First-principles data

Calculations on perovskite TbScO3 with DFT (PBEsol) yield a formation enthalpy of -3.63 eV atom⁻¹.
Experiment gives NiP2 (C2/c) a volume of 14.50 Å³/atom (diffraction). With DFT (PBEsol), we obtain for monoclinic NiP2 an average volume per atom of 14.2 Å^3/atom.
Experimentally, Fe3Si (Fm-3m) has a saturation moment per atom of 1.2 μB (saturation magnetization). Calculations on Fe3Si [Fm-3m] with HSE06+D3 (remark: in its own antiferromagnetic order) yield a net magnetic moment μ of 0.00 μB/atom.
In experiments on BaTm2ZnO5 (Pnma), the static permittivity is 16.1 (at 9.9 GHz). With r2SCAN+D4, we obtain for orthorhombic BaTm2ZnO5 [No. 62] a total (electronic + ionic) dielectric constant of 17.8.
Experimentally, CoPdO2 (R-3m) has a bulk modulus of 224 GPa (3-layer polytype, powder, high-pressure XRD to 10 GPa). Calculations on delafossite CoPdO2 [R-3m] with LAK yield a compression modulus of 197 GPa.
With PBE+U, we obtain for NiO [Fm-3m] (remark: in its own antiferromagnetic order) a net magnetic moment μ of 0.00 μB/atom.
Experiment gives Cr2SiO4 (Fddd) a = 5.7, b = 9.585, c = 11.165 Å (diffraction, on the paper's own axes). Calculations on Cr2SiO4 [Fddd] with rev-vdW-DF2 yield an a of 5.737 Å, a b-axis length of 9.618 Å and a c lattice constant of 11.027 Å.
Experimentally, BiMnO3 (C2/c) has a band gap of 0.9 eV (monoclinic distorted perovskite, powder, soft X-ray emission and absorption). With r2SCAN+U, we obtain for BiMnO3 [C2/c] a calculated direct gap E_g^dir of 0.36 eV.
Experiment gives RuGa (Pm-3m) a formation enthalpy of -0.367 eV per atom (give or take 0.024, by direct synthesis calorimetry). With DFT (r2SCAN), we obtain for B2 RuGa [Pm-3m] a formation enthalpy of -0.32 eV atom⁻¹.
In experiments on Li4GeS4 (Pnma), the band gap is 4.13 eV (orthorhombic). Calculations on thio-LISICON Li4GeS4 (on the r2SCAN structure) with G₀W₀@r2SCAN, plus r2SCAN's shift by spin-orbit coupling yield a calculated electronic band gap of 4.55 eV.
Measurements on FeSi (P213) find a Debye temperature of 690 K (from elastic constants, ultrasonic elastic constants). Calculations on epsilon-FeSi with vdW-DF-cx yield a P-wave velocity of 8.16 km/s, a transverse elastic wave velocity of 4.81 km/s and a Debye temperature (Θ_D) of 718 K.
With PBE0, we obtain for BaSi2O5 [Pnma] a calculated electronic band gap of 7.33 eV.
Experiment gives CaTa4O11 (P6322) a = 6.23, c = 12.22 Å (calciotantite). Calculations on CaTa4O11 [P6322] with HSEsol yield an a of 6.168 Å and a c lattice constant of 12.222 Å.
Experiment gives NaB15 (Imma) a volume of 7.92 Å³/atom (diffraction). With DFT (r2SCAN), we obtain for orthorhombic NaB15 [No. 74] an average volume per atom of 7.9 Å^3/atom.
Experiment gives CsAuCl3 (I4/mmm) a = 7.495, c = 10.88 Å (tetragonal distorted perovskite, powder X-ray diffraction). With B3LYP, we obtain for tetragonal CsAuCl3 perovskite [I4/mmm] an a of 7.851 Å and a c lattice constant of 11.489 Å.
In the lab, CoBr2 (P-3m1) shows a band gap of 3.0 eV (film, 1 layer, scanning tunnelling spectroscopy). Calculations on trigonal CoBr2 [No. 164] (on the r2SCAN+U+rVV10 structure) with G₀W₀@r2SCAN with spin-orbit coupling yield a calculated electronic band gap of 2.90 eV.